Calculated properties

tetragonal LaPtGeO (P4/nmm, #129) by r2SCAN => bulk modulus B<sub>0</sub> 89 GPa
monoclinic Ti<sub>5</sub>Te<sub>6</sub>Se<sub>2</sub> (C2/m, #12) by r2SCAN+rVV10 => mean net atomic charge of Ti from Bader analysis 1.46 e, mean net atomic charge of Te from Bader analysis -0.88 e, mean net atomic charge of Se from Bader analysis -1.02 e
tetragonal Y<sub>2</sub>Zn<sub>2</sub>In (P4/mbm, #127) by r2SCAN => d<sub>NN</sub>(Zn–Zn) 2.50 Å, Zn–In nearest-neighbor distance 2.85 Å, Y–Zn nearest-neighbor distance 3.02 Å
monoclinic Cs<sub>3</sub>TiTe<sub>3</sub> (C2/m, #12) by r2SCAN+rVV10 => electron m* at 3° relative to [101] 0.72 m_e, electron effective mass along b 0.85 m_e, electron m* at 2° relative to [10−1] 3.1 m_e
CaLaCu2 (Amm2) by r2SCAN => C<sub>11</sub> 64.1 GPa, C<sub>12</sub> 44.0 GPa, C<sub>13</sub> 43.8 GPa, C<sub>22</sub> 56.7 GPa, C<sub>23</sub> 30.8 GPa, C<sub>33</sub> 50.7 GPa
hexagonal Ti<sub>7</sub>Bi<sub>2</sub> (P-62m, #189) by r2SCAN => g(E<sub>F</sub>) 0.76 per eV per atom
monoclinic rubidium chlorochromate (P2<sub>1</sub>/c, #14) by r2SCAN => volume per atom 20.4 Å³/atom [measured: volume = 20.33 Å³/atom (diffraction)]
B2 YIr (Pm-3m) by r2SCAN => net magnetization 0.00 μB per atom
monoclinic Ba<sub>5</sub>SrSb<sub>4</sub> (C2/m, #12), recoil-free γ-ray resonance absorption by antimony-121 by r2SCAN+rVV10 => mean IS (vs. InSb) 1.09 mm/s
cubic Sc<sub>2</sub>NiGa (Fm-3m, #225) by r2SCAN => unscreened Drude plasma energy 3.11 eV, lowest-energy plasmon 13.86 eV, total solar absorptance of an opaque surface 48 %, visible light transmittance of a 10 nm film 32 %, interband ε<sub>2</sub> averaged over 800–2500 nm 32
monoclinic V<sub>2</sub>O<sub>3</sub>(OH) (Pm, #6) by r2SCAN+U => CBM effective mass 1.70 m_e
orthorhombic Ba<sub>2</sub>BiTe (Cmcm, #63) by HSE06 => magnitude of the largest Bi magnetic moment within atomic spheres 0.40 μ_B